formula, space group, theory, formation enthalpy [eV per atom], experiment
tetragonal Mg5In2Ga, "I4/mmm, tetragonal", DFT-r2SCAN, -0.10, -
NaNpPd2P2, P-3m1, DFT-r2SCAN, -0.88, -
orthorhombic GdPd2Au3, "Imm2, orthorhombic", DFT-r2SCAN, -0.63, -
orthorhombic Ca3Ge5, "Cmcm, orthorhombic", DFT-r2SCAN, -0.54, -
tetragonal La12Ru3In2, "I4/mmm, tetragonal", DFT-r2SCAN, -0.30, -
monoclinic YAgZn11, "C2/m, monoclinic", DFT-r2SCAN, -0.19, -
orthorhombic BaIrH5, "Pna2_1, orthorhombic", DFT-r2SCAN, -0.59, -
rhombohedral CsGaAl2Cl8, "R-3, rhombohedral", r2SCAN+rVV10, -1.83, -
orthorhombic V5Mo, "Cmmm, orthorhombic", DFT-r2SCAN, -0.05, -
monoclinic KPrP4O12, "P2_1, monoclinic", DFT-r2SCAN, -2.65, -
orthorhombic Zr3Mn4Si4, "Immm, orthorhombic", DFT-r2SCAN, -0.67, -
hexagonal Sc2TiAl3, "P6_3/mmc, hexagonal", DFT-r2SCAN, -0.42, -
hexagonal Co2As, "P-62m, hexagonal", DFT-r2SCAN, -0.01, Co2As (phase not stated): formation enthalpy = -13.5 kcal/mol (298 K)
AcSeF, P63/mmc, DFT-r2SCAN, -3.42, -
tetragonal Ta4WMn5, "P4/mmm, tetragonal", DFT-r2SCAN, -0.05, -
C21H36O8, P1, r2SCAN+rVV10, -0.38, -
tetragonal MgTiAl2, "P4/mmm, tetragonal", DFT-r2SCAN, -0.27, -
Mg2AuZn3, Fmmm, DFT-r2SCAN, -0.26, -
monoclinic KCaGeBr5, "C2/c, monoclinic", r2SCAN+rVV10, -1.53, -
CaPd2In4, Pnma, DFT-r2SCAN, -0.59, -
tetragonal Ca2AgSn8, "P4/mmm, tetragonal", DFT-r2SCAN, -0.18, -
C2H2O4·2H2O, P21/c, r2SCAN+rVV10, -1.08, "formation enthalpy = -1426 kJ/mol for C2H6O6 (298 K, combustion calorimetry)"
orthorhombic RbCuHfSe2S, "Cmcm, orthorhombic", DFT-r2SCAN, -1.36, -
triclinic C3H6N14O2, "P-1, triclinic", r2SCAN+rVV10, 0.12, -